Ca2SeSO6 (Pmn2_1, #31) (+2.4% biaxial strain in the (001) plane) was studied in GGA-PBE, where its lattice constant a equals 8.653 Å, its lattice constant b equals 6.815 Å, its lattice constant c equals 5.064 Å, its density equals 3.194 g/cm³, its mean distance to the nearest neighbour equals 1.786 Å and its shortest distance from Se to its first shell of neighbours equals 1.720 Å. TiSiO4 (P2, #3) was studied in rigid-ion Morse (force field), where its lowest optical phonon at the zone centre (negative if imaginary) equals 32.17 cm⁻¹. Fe (Im-3m, #229) (started as bcc) was studied in MACE-MPA-0 (machine-learned potential), where its shear modulus (Hill average) equals 98.90 GPa, its Young's modulus (Hill average) equals 255.5 GPa, its elastic constant C11 equals 292.3 GPa, its elastic constant C12 equals 160.6 GPa and its elastic constant C44 equals 129.8 GPa. As measured, it has a shear modulus of 80 GPa (α, 298 K), a Young's modulus of 197 GPa (bcc), a C11 of 226 GPa (α, 298 K), a C12 of 140 GPa (α, 298 K) and a C44 of 116 GPa (α (ferrite), single crystal). In6AlP7 (I-4m2, #119) was studied in r²SCAN+D3(BJ), where its calculated smallest direct gap equals 1.530 eV. CaScSi (P4/nmm, #129) was studied in MACE-MPA-0 (machine-learned potential), where its shear modulus (Hill average) equals 29.18 GPa, its Young's modulus (Hill average) equals 72.15 GPa, its elastic constant C11 equals 88.16 GPa, its elastic constant C12 equals 24.53 GPa, its elastic constant C13 equals 33.30 GPa and its elastic constant C33 equals 56.96 GPa. Within GGA-PBE, TaNb2W4Al (P4/mmm, #123) (+3.6% biaxial strain in the (110) plane, other dimensions held) is found to have a density of states within about 0.2 eV of the Fermi level of 0.937 states/eV per atom, an energy relative to the unstrained cell of 59.51 meV/atom and a mean in-plane stress, positive in tension of 14.68 GPa. Within DFT-LDA, Ga2S2Te (I41md) is found to have a calculated smallest direct gap of 1.982 eV. Within GGA-PBEsol, hcp Ag (P6_3/mmc, #194) (remark: doubtful) is found to have a mean Fermi velocity of 13.00 10⁵ m/s. Within rev-vdW-DF2, orthorhombic GeSe is found to have a mean electron mass of 0.23 electron masses. Within GGA-PBE, a two-dimensional (2D) nanosheet of HfSeTe (+2.4% biaxial strain in its plane) is found to have an electron affinity of 4.72 eV. ordered MnS0.5Te0.5 (R3m, #160) (+0.75% shear strain between [0001] and [11-20]) was studied in SevenNet-l3i5 (machine-learned potential), where its energy relative to the unstrained cell equals 0.050 meV/atom and its shear stress equals 0.081 GPa. Within HSE06@PBE, GeSi2N4 (Pm, #6) (-3.6% biaxial strain in the (100) plane) is found to have a calculated band gap of 5.56 eV. Within PBE+D3(BJ), ordered VS0.5Se0.5Te (P3m1, #156) is found to have an energy of formation of -0.53 eV per atom. BaPbZr2O6 (P4/mmm, #123) was studied in r2SCAN meta-GGA, where its volume equals 14.6 Å³ per atom. ordered Sn0.5Ge0.5 (P-3m1, #164) was studied in WC, where its volume equals 29.4 Å³ per atom. Within vdW-DF-cx, MgCl2 (P6_3/mmc, #194) is found to have a volume of 26.6 Å³ per atom. Measurements on MgCl2 (P-3m1) find a volume of 22.68 Å³/atom (diffraction).